Calculated properties

1. Ag1 S4 Ta1 Tl2 [C2]: r2SCAN+rVV10 volume per atom 26.5 Å³/atom; vs expt.: Ag1 S4 Ta1 Tl2 (P21/c): volume = 25.83 Å³/atom (diffraction)
2. Dy2 O4 Sr1 [Pnma]: HSE06 volume per atom 14.6 Å³/atom
3. SrMgS2 [P63mc]: r2SCAN+rVV10 volume per atom 25.6 Å³/atom
4. Cs2 O4 Te1 [P-3m1]: GGA-PBE volume per atom 26.0 Å³/atom
5. Li2OsNbO6 [R-3]: r²SCAN volume per atom 10.9 Å³/atom
6. Co4 Si2 Ta3 [Cm]: r²SCAN volume per atom 12.6 Å³/atom
7. gamma-Li3N: HSE06 volume per atom 7.5 Å³/atom; vs expt.: Li3N (P6/mmm): volume = 11.36 Å³/atom (diffraction)
8. C1 Mg1 Mn3 [Pm-3m]: GGA-PBE volume per atom 12.1 Å³/atom